First-principles data

Task: estimate the GGA-PBEsol result for monoclinic Cu₂CdSiS₂Te₂ [#5] (+2% uniaxial deformation along [001], cell otherwise fixed).
Answer: calculated smallest direct gap 0.511 eV

Q: What does MACE-MPA-0 (machine-learned potential) give for Ir3Zn [P-6m2]?
A: The lowest optical phonon at the zone centre (negative if imaginary) is 64.52 cm⁻¹.

Q: What does DFT-LDA give for CuAlS2 [P3m1]?
A: The volume is 17.8 Å³ per atom.
In the lab, CuAlS2 (I-42d) shows a volume of 18.57 Å³/atom (diffraction).

Task: estimate the BEEF-vdW result for monoclinic TiW₃ [#12].
Answer: density of states within about 0.4 eV of the Fermi level 0.765 states/eV per atom

Q: What does GGA-PBEsol give for Ca2CuO4 [I4/mmm] (remark: without LO-TO splitting)?
A: The top optical phonon is 671 cm⁻¹.

Q: What does DFT-LDA give for trigonal Zr₅WC₃ [#156] (remark: doubtful)?
A: The density of states within about 0.2 eV of the Fermi level is 0.851 states/eV per atom.

Task: estimate the EAM (force field) result for monoclinic Pt₅Au [#10].
Answer: highest zone-centre vibration of the computed cell 156.2 cm⁻¹

Q: What does LAK give for orthorhombic Ta₂WN₃ [#38]?
A: The calculated band gap is 0.00 eV.

Q: What does r²SCAN give for hexagonal LuTe [#187]?
A: The density of states within about 0.2 eV of the Fermi level is 0.985 states/eV per atom, the mean Fermi velocity is 3.825 10⁵ m/s, the shear modulus (Hill average) is 42.62 GPa, the Young's modulus (Hill average) is 105.7 GPa, the elastic constant C11 is 102.0 GPa and the elastic constant C12 is 41.30 GPa.

Task: estimate the GGA-PBEsol result for omega-Zr [P6/mmm].
Answer: resistivity at 300 K 39.5 μΩ cm
When Zr (hexagonal, P63/mmc) is measured, the resistivity is 40 μΩ cm (273 K).

Task: estimate the AM05 result for tetragonal HfZr₂Ru₃ [#123] (under uniaxial strain of -4.5% in the [001] direction).
Answer: calculated band gap 0.00 eV

Task: estimate the PET-OMAD-S (machine-learned potential) result for rhombohedral Ga₄PBi₂Sb [#160] (remark: without LO-TO splitting).
Answer: top optical phonon 323 cm⁻¹